1. LiNi3B in Pm-3m, no. 221: r2SCAN bulk modulus 149 GPa
2. CaCdHf2O6 in Pmn21, no. 31: r2SCAN volume 12.6 Å³ per atom
3. Cs2HgSn in P63/mmc: r2SCAN volume 45.4 Å³ per atom
4. TiRhSi in Pnma, no. 62: r2SCAN net magnetic moment 0.00 μB per atom
5. LuAgSe2 in P-3m1, no. 164: r2SCAN density 7.87 g/cm³, energy above competing phases 10 meV/atom, cohesive energy 4.41 eV/atom [measured: LuAgSe2 (orthorhombic, AgErSe2 type, P212121): density 7.64 g/cm³ (X-ray density)]
6. KNaPd2S4 in C2/m, no. 12: r²SCAN+rVV10 volume 21.0 Å³ per atom
7. BaCoRuH6 in Cc, no. 9: r2SCAN largest atomic moment 2.06 μB, magnetisation 0.00 T, lead of parallel spins over the best other order -15 meV per magnetic atom
8. K3TaMn2P4 in Cm: r²SCAN+rVV10 net magnetic moment 0.00 μB per atom
9. H5P3O10 in P1: PET-MAD, harmonic (on a structure that the potential relaxed and DFT didn't) lowest optical phonon at Γ (negative if imaginary) by a learned potential 72 cm⁻¹, highest phonon at Γ without the LO shift by a learned potential 3312 cm⁻¹, lowest phonon among the waves that double the cell (negative if imaginary) by a learned potential 32 cm⁻¹, top of the phonon spectrum by a learned potential 3333 cm⁻¹
10. MgHf3ReRh3 in R3m: PBE volume 17.0 Å³ per atom
11. Y(OH)3 in R3c: r²SCAN+rVV10 volume 10.5 Å³ per atom [measured: Y(OH)3 (P63/m): volume 8.59 Å³/atom (diffraction)]
12. Sc4Pt7Ga6 in Im-3m, no. 229: PBE net magnetic moment 0.00 μB per atom
13. Be3P4O13 in P1, no. 1: DD-r²SCANH excess of the least direct gap over the band gap by DD-r2SCANH 0.00 eV
14. Ca2CoO4 in I4/mmm, no. 139: r2SCAN volume that the moments add 1.06 %, magnetic deformation 0.21 %
15. KCoO2 in P4/nmm: r2SCAN largest atomic moment 2.59 μB, magnetisation 0.00 T, lead of parallel spins over the best other order -166 meV per magnetic atom
16. CaMgCu2As2 in P21/m, no. 11: HSE06 computed band gap 0.25 eV